First-principles data

the Au-In compound AuIn<sub>3</sub> (P6<sub>3</sub>/mmc, no. 194) was studied in DFT-PBE (remark: doubtful), where its electronic density of states near the Fermi level (within about 0.2 eV) equals 0.436 states/eV per atom.
Within SevenNet-l3i5 (machine-learned potential), Cu3Au-type Au<sub>3</sub>Li is found to have a v<sub>L</sub> (polycrystal) of 2.915 km/s, a polycrystalline transverse sound velocity of 1.163 km/s and a Debye temperature derived from elastic moduli of 152.8 K.
Ag2CuSn (Pmn21) (-1.6% biaxial strain in the (100) plane) was studied in DFT-PBEsol, where its d<sub>max</sub> from Cu to its first coordination shell equals 2.897 Å and its ε<sub>zz</sub> (z normal to the (100) plane) equals 1.816 %.
Within DFT (LDA), Al<sub>2</sub>NP (P-6m2, no. 187) is found to have an electron effective mass of 0.13 m_0.
Within PET-OMat-S (machine-learned potential), PbSi<sub>5</sub>C<sub>4</sub>Ge<sub>2</sub> (Pmm2, no. 25) is found to have a ΔH<sub>f</sub> of 0.41 eV atom⁻¹.
Mg9TmCo2 (P6/mmm) was studied in DFT-PBE, where its unit-cell parameter a equals 9.332 Å and its c equals 3.246 Å.
Within DFT-PBE, Li6CS (P-6m2) is found to have an electronic density of states near the Fermi level (within about 0.2 eV) of 0.105 states/eV per atom.
the copper iron silicide Cu<sub>3</sub>FeSi<sub>4</sub> (R3, no. 146) was studied in PET-OMat-S (machine-learned potential), where its volume equals 12.4 Å³ per atom.
Within AM05, rock-salt HfC (Fm-3m) (+1% uniaxial strain along [001]) is found to have a volume of 12.3 Å³ per atom.
Within PBE+D3(BJ), ordered WS<sub>1.75</sub>Se<sub>0.25</sub> (Pm, no. 6) (-0.8% (001) biaxial strain) is found to have a unit-cell parameter a of 5.442 Å, a unit cell dimension b of 3.144 Å, a c of 12.27 Å, a mass density of 8.217 g/cm3, a mean distance to the closest neighbouring atom of 2.412 Å and a shortest W–X distance (X in the first shell) of 2.396 Å.
the tungsten sulfide WS<sub>2</sub> (P6<sub>3</sub>/mmc, no. 194) ((0001)-plane biaxial strain: +3.6%, cell clamped out of plane) was studied in GFN1-xTB (tight binding), where its electron effective mass equals 0.53 m_0.
Within SCAN, the barium lead tin oxide BaPb<sub>2</sub>Sn<sub>3</sub>O<sub>9</sub> (P4/mmm, no. 123) (+3% (001) biaxial strain) is found to have a computed VBM–CBM gap of 0.82 eV.
cubic perovskite PbKBr<sub>3</sub> was studied in DFT-PBE, where its ΔH<sub>f</sub> equals -1.29 eV atom⁻¹.
L10 FeNi (P4/mmm) (-2% uniaxial strain along [110]) was studied in PET-OMat-S (machine-learned potential) (remark: without LO-TO splitting), where its highest-frequency Γ mode without LO–TO splitting equals 286 cm^-1.
Within DFT-PBE, bcc Ru is found to have a volume of 14.2 Å³ per atom. In the lab, Ru (P63/mmc) shows a volume of 13.55 Å³/atom (diffraction).
Within DFT-PBE, Na4SnO4 (P-1) (+2% uniaxial strain along [001], other dimensions held) is found to have an electron effective mass of 0.38 m_0.